B3LYP predicts that CuLiTe3Zr (space group C2/m) has a theoretical band gap of 1.39 eV.
G0W0 with spin-orbit coupling predicts that Al3Ba3N5 (space group P-1) has a theoretical band gap of 3.03 eV.
G0W0 with spin-orbit coupling predicts that Be2MgTe3 (space group Cmc2_1) has a theoretical band gap of 3.51 eV.
DFT-HSE06 predicts that CdAl4Sb4S (space group Cm) has a theoretical band gap of 1.84 eV.
DFT-HSE06 gives Cd2ZnTe2Se (space group Cmc21) a theoretical band gap of 1.75 eV.
G0W0 with spin-orbit coupling predicts that AlAs8In7 (space group F-43m) has a theoretical band gap of 0.59 eV.
r2SCAN0 predicts that scheelite-type CaMoO4 (space group I41/a) (no spin) has a theoretical band gap of 6.15 eV. As measured, CaMoO4 (tetragonal scheelite, I41/a) has a band gap of 4.5 eV (single crystal, optical absorption).
DFT-HSE06 gives ZrCuSiAs-type AsLaOZn a theoretical band gap of 1.35 eV. Measurements on it find an optical gap of 1.5 eV (direct allowed; weak absorption tail below 3 eV, assigned with bulk data and calculations, optical absorption).